Simulation summary

crystal, symmetry, system, method, remark, result, experiment
ordered BaPdTe₀.₂₅Se₀.₇₅, Imm2, -, GAM, -, V/N 29 A^3/atom, -
SrSiN2, Cmce, -, DFT-r2SCAN, -, electron effective mass m* 0.44 mₑ, -
Ca₄LaSe₆Y, C2/m, -, DFT-HSE06, -, formation enthalpy -2.1 eV/atom, -
In₂Rh, P4/mmm, -, PET-OMat-S (machine-learned potential), without LO-TO splitting, highest optical phonon frequency at Γ 196 cm-1, -
platinum monosulfide, P4₂/m, uniaxial strain ∥ [110]: -4.5%, DFT-PBEsol, -, E_strain 15.42 meV per atom; stress along the uniaxial loading direction (positive for tension) -6.355 GPa, -
TiAgAl, Immm, -, DFT-PBEsol, -, electronic density of states near the Fermi level (within about 0.2 eV) 0.906 states/eV per atom; GH 56.10 GPa; Young's modulus (Voigt–Reuss–Hill average) 145.9 GPa; unscreened plasma energy averaged over polarisation directions 3.804 eV; direction-averaged resistivity scaling figure of merit (ρ0λ) 11.20 10⁻¹⁶ Ω m²; Poisson's ratio (Voigt–Reuss–Hill average) 0.301, -
LaSTeTl, R3m, -, WC, -, hole effective mass mh* harmonically averaged over directions 0.304 mₑ, -
AuGeSc, P6₃mc, uniaxial strain ∥ [11-20]: -1%, DFT-PBEsol, doubtful, resistivity ρ at 300 K 51 uOhm cm, "unstrained AuGeSc (P63mc): resistivity = 60 μΩ cm (polycrystal, 300 K)"
Cd₄SSe₄Sn, R3m, -, DFT-r2SCAN, -, electronic density of states near the Fermi level (within about 0.2 eV) 0.086 states/eV per atom, -
Cd₂PbSeTe₂, Cm, uniaxial strain ∥ [010]: +1.5%, DFT-PBEsol, without LO-TO splitting, highest optical phonon frequency at Γ 179 cm-1, -
AlB₂N₃, I-4m2, (001) in-plane biaxial strain of +1%, PET-OMat-S (machine-learned potential), -, average lattice thermal conductivity at 300 K 141.2 W m-1 K-1; phonon thermal conductivity perpendicular to the c-axis at 300 K 165.1 W m-1 K-1; isotropic average of the lattice thermal conductivity tensor at 300 K in the absence of isotopic disorder 150.6 W m-1 K-1, -
CuFr₂I₆Mo, Fm-3m, P = 0.5 GPa, DFT-PBEsol, not the ground state; without LO-TO splitting, highest optical phonon frequency at Γ 171 cm-1, -